Simulation summary

Calculations on rhombohedral SnAlMo3Nb3 (R3) with r2SCAN yield a K0 of 199 GPa.

With r2SCAN, we obtain for double perovskite ReInSr2O6 a K0 of 162 GPa.

With r2SCAN, we obtain for tetragonal Sn4Cu9Nd (I4/mcm) a K0 of 115 GPa.

Calculations on hexagonal MgCsCl3 (P6_3/mmc) with r²SCAN+rVV10 yield a K0 of 20 GPa.

Calculations on monoclinic Po2TeSe6 (C2/m) with r²SCAN+D4 yield a K0 of 27 GPa.

Calculations on rhombohedral NbHf4C5 (R-3m) with r2SCAN yield a K0 of 259 GPa.

Calculations on half-Heusler PtMgSb with r2SCAN yield a K0 of 105 GPa.

With r²SCAN+rVV10, we obtain for tetragonal PbSi3 (P-4m2) a K0 of 71 GPa.

With r²SCAN+rVV10, we obtain for Ca3YTe4 (R-3m) a K0 of 47 GPa.

Calculations on orthorhombic ZnCdSb2 (P2_12_12_1) with r²SCAN+rVV10 yield a K0 of 52 GPa.

With r2SCAN, we obtain for tetragonal Ca5SeS4 (I4/mmm) a K0 of 59 GPa.

Calculations on LiPr2Ir2 (Immm) with PBEsol yield a K0 of 79 GPa.

With r²SCAN+rVV10, we obtain for trigonal TiC2O6 (P-3) a K0 of 43 GPa.

Calculations on tetragonal Zn2GeSiP4 (I-4) with r2SCAN yield a K0 of 89 GPa.

With r²SCAN+rVV10, we obtain for half-Heusler BiPtLa a K0 of 89 GPa.

With r2SCAN, we obtain for pyrochlore Sn2La2O7 a K0 of 173 GPa. When it is measured, the bulk modulus is 183 GPa (powder, synchrotron XRD in diamond anvil cell).

With r2SCAN, we obtain for AgSn8W7O32 (P1) a K0 of 72 GPa.

With r2SCAN, we obtain for orthorhombic ZnCa (Cmcm) a K0 of 35 GPa.

With r²SCAN+rVV10, we obtain for tetragonal SnLaO (P4/nmm) a K0 of 75 GPa.

With r2SCAN, we obtain for Li2CdGeO4 (Pmn21) a K0 of 83 GPa.

Calculations on triclinic Al10Sr5Si14O48 (P1) with r2SCAN yield a K0 of 78 GPa.

Calculations on monoclinic Ru2Y5O12 (C2/m) with r2SCAN yield a K0 of 167 GPa.

With r²SCAN+U, we obtain for Pt2CrTaO8 (Immm) a K0 of 252 GPa.

With r2SCAN, we obtain for tetragonal PdNi2 (I4/mmm) a K0 of 201 GPa.